formula	space group	case	method	calculated band gap [eV]	lab value
trigonal Ru3Ir2Co	P-3m1	+1.5% strain along [0001], no Poisson relaxation	PBE	0.00	-
orthorhombic CaCdAsI	Pmm2	-	HSE06@PBE	1.72	-
tetragonal CuSn3O4	P4mm	+2% (001) biaxial strain	rev-vdW-DF2	0.00	-
trigonal Cu2GaAlO4	P-3m1	-	B3LYP	3.13	CuAl0.5Ga0.5O2 (alloy, R-3m): band gap = 2.84 eV (optical absorption)
hexagonal Sn3Ge3N8	P-6	-	HSE06@PBE	1.98	-
HfPtS2Se2	P3m1	-	HSE06@PBE	0.98	-
orthorhombic In3PAsSb	Imm2	+1.5% (100) biaxial strain	PBE	0.00	-
orthorhombic Pb2HfSnO6	Pmm2	-	r2SCAN	2.86	-
PtNi4Al5	P4/mmm	-	PBEsol	0.00	-
tetragonal Cs2Tl2BrCl5	I4mm	-1.2% strain applied along the [100] axis	PBEsol	0.62	-
NaFeMnO4	Imma	-0.75% uniaxial strain along [001]	PBE	0.00	-
monoclinic HfZrI4Cl4	P2	-	GLLB-SC	3.27	-
monoclinic LaPb2TaO6	C2/m	-1.5% (001) biaxial strain	PBEsol	1.84	-
rhombohedral Rb2Cs2PCl	R-3m	-	PBEsol	0.00	-
PbSnO3	P4mm	on the lattice of PbTiO3	HSEsol	3.17	unstrained PbSnO3 (Fd-3m): band gap = 2.8 eV (powder, UV-vis diffuse reflectance)
monoclinic HfPtS4	P2/m	+0.8% (100) biaxial strain	PBE+D3(BJ)	0.65	-
cubic Re3CuZn4	Im-3m	-	PBE	0.00	-
w-BN	P63mc	-	PBE	5.18	BN (P63/mmc): optical gap = 5.96 eV (luminescence excitation)
tetragonal Pb2CdSn3Te6	P4/mmm	-	revTPSS	0.00	-
SrSnS3	P63mc	-	RPBE	0.26	-
orthorhombic TaSi3C3Sn	Pmm2	-	PBE	0.00	-
tetragonal Pb2ZrTiO6	P4mm	-	LDA	2.36	-
Nb2O5	Pmm2	-	r2SCAN	1.78	Nb2O5 (phase not stated): band gap = 3.4 eV (approximate)
rhombohedral CdZrO3	R3c	+0.5% (10-10) biaxial strain	HSE06@PBE	4.13	-